First-principles data

Calculations on Al9In3N2 [P-3m1] with DFT-r2SCAN yield an average DOS within approximately ±0.4 eV of the Fermi level of 0.323 states/eV per atom. Calculations on C₈H₆N₂O₂S₄ [No. 2] (pressurized to 1.5 GPa) with r2SCAN+rVV10 yield a hole effective mass (harmonic mean over directions) of 0.674 m0. Calculations on C₁₄H₆Mn₂O₆ [No. 2] (pressurized to 6 GPa) with DD-r2SCANH yield a calculated bandgap energy of 5.13 eV. Calculations on IrSnS₄ [No. 10] with HSE06+D3(BJ) yield an average DOS within approximately ±0.2 eV of the Fermi level of 0.249 states/eV per atom. With DFT (LDA), we obtain for CaBi2SiO6 [R3] a CBM effective mass of 0.54 m0. With B1WC, we obtain for Ca₄AsSe₂Cl [No. 139] a calculated bandgap energy of 2.27 eV. Calculations on Cu₄Zn₂SiGeSe₄Te₄ [No. 38] (lattice fixed to that of Cu₄Zn₂SiGeS₄Te₄) with DFT-PBEsol yield a calculated bandgap energy of 0.00 eV. Calculations on Pb5CdSeTe5 [P3m1] (-0.8% biaxial strain in the (0001) plane) with DFT-r2SCAN yield a CBM effective mass of 0.20 m0. With LDA+SOC, we obtain for NpAl₃ [No. 221] (+3% [110] uniaxial strain) (remark: not the ground state) a magnetic moment of 0.80 Bohr magnetons per atom. Calculations on FeRh4AuGa2 [P4/mmm] (-1.5% biaxial strain in the (001) plane) with DFT (LDA) yield an E(ε) − E(0) of 2.839 meV per atom and an average in-plane stress (σxx + σyy)/2 (tensile > 0) of -2.402 GPa. With GAM, we obtain for silver tetracyanoborate [No. 215] (+1.6% biaxial strain parallel to (001), zero out-of-plane strain) a median optical transition energy E_med of 7.780 eV, an E(ε) − E(0) of 1.060 meV per atom and an average in-plane stress (σxx + σyy)/2 (tensile > 0) of 0.844 GPa. In the lab, NiO (rock salt, Fm-3m) shows an ordered moment of 2 μB (for Ni). With r2SCAN+rVV10, we obtain for NiO [I4/mmm] (spins up-up-down) a largest on-site spin moment of 1.623 μ_B. When Cr3B4 (Immm) is measured, a = 2.949, b = 2.992 Å (powder, X-ray diffraction, on the paper's own axes). When unstrained Cr3B4 (Immm) is measured, the density is 5.76 g/cm³ (theoretical density). With DFT-r2SCAN, we obtain for Cr₃B₄ [No. 71] (-2.4% [001] uniaxial strain) a cell parameter a of 2.920 Å, a b of 2.941 Å, a lattice parameter c of 12.67 Å, a D_calc of 6.080 g/cm3, a mean nearest-neighbor separation of 1.901 Å and a shortest Cr–neighbor distance in the first coordination shell of 2.102 Å. With PET-OMat-S (machine-learned potential), we obtain for MnNi₂Sb [No. 123] a ΔEf of -0.10 eV atom⁻¹. With r2SCAN+D3(BJ), we obtain for C₁₂H₁₀Cl₂ZnN₂O₄ [No. 2] a ΔEf of -0.47 eV atom⁻¹. With r2SCAN+rVV10, we obtain for ScFe₂CoC [No. 123] a ΔEf of -0.05 eV atom⁻¹. With DFT-r2SCAN, we obtain for BSc3N4 [Imm2] a ΔEf of -1.43 eV atom⁻¹. With vdW-DF, we obtain for PbGeAs₂ [No. 115] (remark: doubtful: it relaxed to a cell whose proportions differ from the given one's by over 8%) an average DOS within approximately ±0.2 eV of the Fermi level of 0.604 states/eV per atom, an average vF of 4.313 10⁵ m/s, an elastic constant C11 of 35.88 GPa, an elastic constant C12 of 27.97 GPa, an elastic constant C13 of 34.94 GPa and an elastic constant C33 of 57.18 GPa. With DFT-r2SCAN, we obtain for Sn₄Si₉C [No. 8] (+1.6% [001] uniaxial strain) a cell parameter a of 17.00 Å, a b of 3.900 Å, a lattice parameter c of 9.967 Å, a D_calc of 4.004 g/cm3, a mean nearest-neighbor separation of 2.311 Å and a shortest C–neighbor distance in the first coordination shell of 1.938 Å. With DFT-HSE06, we obtain for MgZnLa₂In₂ [No. 71] (remark: without LO-TO splitting) a highest optical phonon frequency at Γ of 236 cm⁻¹. With TM, we obtain for Zr₃PtPdNiSi₃ [No. 189] an average DOS within approximately ±0.4 eV of the Fermi level of 0.556 states/eV per atom. With DFT-PBEsol, we obtain for yttrium orthoborate [No. 167] a total (electronic + ionic) dielectric constant of 13.5. Calculations on Ni₄SnSb [No. 99] ([001], [110] shear strain component = +4.5%) with DFT-HSE06 yield a calculated bandgap energy of 0.00 eV. Calculations on InGaAl₄Bi₂Sb₄ [No. 8] with PET-OMAD-S (machine-learned potential) yield a ΔEf of -0.04 eV atom⁻¹.